Simulation summary

Task: estimate the DFT-LDA result for Hg₂TeS [P4/mmm, no. 123].
Answer: mean density of states in a window of roughly ±0.2 eV centred on E_F 0.518 states/eV per atom and mean magnitude of the group velocity on the Fermi surface 6.315 10⁵ m/s

Q: What does DFT (r2SCAN) give for Ni₃Te₄ [R3̄m, no. 166] (pressure: 5 GPa)?
A: The mean density of states in a window of roughly ±0.2 eV centred on E_F is 0.655 states/eV per atom.

Q: What does r2SCAN+D3(BJ) give for ZrV₃S₈ [R3̄m, no. 166]?
A: The volume is 19.2 Å^3/atom.

Task: estimate the PET-MAD-S 1.6 (machine-learned potential) result for GaInAg₂Pt₄ [P4/mmm, no. 123] (biaxial ε_∥ = +1%, (001) plane).
Answer: strain energy 1.606 meV/atom and direction-averaged in-plane stress σ_ip (positive for tension) 1.536 GPa

Q: What does rev-vdW-DF2 give for V₅S₂Se₄Te₄ [P3m1, no. 156] (fixed Sn₅S₂Se₄Te₄ cell)?
A: The magnetic moment per atom is 0.41 μB per atom.

Q: What does PET-MAD-S 1.6 (machine-learned potential) give for In2AlGa5P6Bi2 [Pm]?
A: The enthalpy of formation is -0.27 eV atom⁻¹.

Task: estimate the DFT (r2SCAN) result for SrO [P63/mmc] (+1% biaxial strain in the (11-20) plane).
Answer: volume 17.3 Å^3/atom
Measurements on unstrained SrO (Fm-3m) find a volume of 14.99 Å³/atom (diffraction).

Q: What does DFT (r2SCAN) give for Ir₂Pd₃PtFe₂ [Pmmm, no. 47]?
A: The volume is 14.3 Å^3/atom.

Q: What does hybrid DFT (HSE06) give for BaSBr [C2/m, no. 12] (remark: doubtful: two programs disagree under PBEsol)?
A: The directionally averaged hole effective mass (harmonic mean) is 2.342 mₑ.

Task: estimate the PBEsol+U+SOC result for nickel(II) orthosilicate [Fd3̄m, no. 227].
Answer: maximum atom-resolved spin moment 1.782 μ_B and maximum absolute local orbital moment 0.198 μ_B
Experiment gives Ni2SiO4 (Pnma) an ordered moment of 2.08 μB (for Ni, the larger of two sites' moments, at 2 K, by neutron diffraction, on a powder).

Q: What does DFT (r2SCAN) give for SnNbTiHf [P4mm, no. 99]?
A: The mean density of states in a window of roughly ±0.2 eV centred on E_F is 0.654 states/eV per atom and the mean magnitude of the group velocity on the Fermi surface is 3.951 10⁵ m/s.

Q: What does rev-vdW-DF2 give for Pb5Te2I6 [C2/m]?
A: The electron effective mass m* is 0.49 mₑ.

Q: What does DFT (r2SCAN) give for Lu₆CN₂ [C2/m, no. 12]?
A: The mean density of states in a window of roughly ±0.2 eV centred on E_F is 0.485 states/eV per atom, the polycrystalline shear modulus in the Voigt-Reuss-Hill approximation is 53.94 GPa, the Hill-averaged Young's modulus is 135.7 GPa, the isotropic Poisson ratio (VRH) is 0.257, the v_L (polycrystal) is 3.959 km s⁻¹ and the transverse sound velocity v_t of the polycrystalline aggregate is 2.263 km s⁻¹.

Q: What does DFT-LDA give for AlCo₄Ta₃ [P4/mmm, no. 123] (remark: doubtful: it includes the strain energy of another functional's geometry)?
A: The enthalpy of formation is -0.35 eV atom⁻¹.

Q: What does rev-vdW-DF2 give for Hf2TeSH2Br2 [Pm] (remark: doubtful)?
A: The electron effective mass m* is 0.63 mₑ.

Task: estimate the rVV10 result for TiCr2S6 [C2/m] (+1.5% uniaxial strain along [010]).
Answer: distance from S to its farthest first-shell neighbor 2.434 angstrom and average transverse strain -0.427 %

Q: What does PBEsol+DMFT give for Ga₃Co₄Fe [R3̄m, no. 166]?
A: The largest long-lived d-shell local moment in the paramagnetic state is 2.557 μ_B and the maximum short-time (τ = 0) d-shell moment is 2.764 μ_B.

Task: estimate the DFT (r2SCAN) result for Ni₂RhIr₇ [P3m1, no. 156] (+3% axial strain along [0001] at fixed cross-section).
Answer: strain energy 18.78 meV/atom and tension-positive uniaxial stress 14.01 GPa

Task: estimate the PBEsol+D3 result for CdTe [R-3m].
Answer: directionally averaged hole effective mass (harmonic mean) 0.404 mₑ
As measured, CdTe (F-43m) has a hole mass of 0.72 m_e.

Q: What does DFT (PBEsol) give for AuFeY₂ [P4/mmm, no. 123] (biaxial ε_∥ = -0.75%, (001) plane)?
A: The mean magnitude of the group velocity on the Fermi surface is 3.625 10⁵ m/s and the direction-averaged in-plane stress σ_ip (positive for tension) is 0.649 GPa.

Task: estimate the PBEsol+DMFT result for Ti3PbO [Cmcm].
Answer: largest long-lived d-shell local moment in the paramagnetic state 0.225 μ_B, maximum short-time (τ = 0) d-shell moment 1.648 μ_B and quasiparticle mass enhancement 1.309

Task: estimate the optB88-vdW result for Sn₄Pd₃ [R3̄m, no. 166].
Answer: theoretical energy band gap 0.00 eV

Q: What does DFT (PBEsol) give for MnFe3PtNi3 [Cm] (remark: not the ground state)?
A: The volume is 11.5 Å^3/atom.

Task: estimate the DFT (r2SCAN) result for ZnCuY₄ [P4/mmm, no. 123] (fixed Y₄AgZn cell).
Answer: mean density of states in a window of roughly ±0.2 eV centred on E_F 1.117 states/eV per atom

Task: estimate the r2SCAN+D3(BJ) result for SnNbTi₂S₈ [P2/m, no. 10] (fixed Hf₂NbSnS₈ cell).
Answer: mean density of states in a window of roughly ±0.4 eV centred on E_F 0.355 states/eV per atom

Q: What does DFT (r2SCAN) give for TaLuN₂O [P2₁/c, no. 14]?
A: The electron effective mass m* is 0.76 mₑ.

Q: What does PET-OMAD-S (machine-learned potential) give for Cu2SnSeS2 [Cc] (remark: without LO-TO splitting)?
A: The highest optical phonon frequency at Γ is 328 1/cm.

Task: estimate the AM05 result for wolframite-type NiMoO4 [P2/c].
Answer: maximum atom-resolved spin moment 1.460 μ_B
As measured, NiMoO4 (C2/m) has an ordered moment of 1.62 μB (for Ni, 1.5 K, neutron powder diffraction).

Q: What does MACE-MPA-0+D3(BJ) (machine-learned potential) give for SnIBr₂ [C2/m, no. 12] (biaxial ε_∥ = -1%, (001) plane)?
A: The strain energy is 0.527 meV/atom and the direction-averaged in-plane stress σ_ip (positive for tension) is -0.206 GPa.

Q: What does DFT (PBEsol) give for LaYSbBi [R3m, no. 160]?
A: The lowest zone-center optical phonon frequency (negative if imaginary) is 94.99 1/cm.

Q: What does PBEsol+DMFT give for W3VSe8 [P-6m2] (+1.6% biaxial strain in the (10-10) plane, other dimensions held)?
A: The largest long-lived d-shell local moment in the paramagnetic state is 0.625 μ_B, the maximum short-time (τ = 0) d-shell moment is 1.892 μ_B and the quasiparticle mass enhancement is 1.576.

Task: estimate the mBJ result for AlInB₂N₄ [P3m1, no. 156].
Answer: theoretical E_g^dir 1.516 eV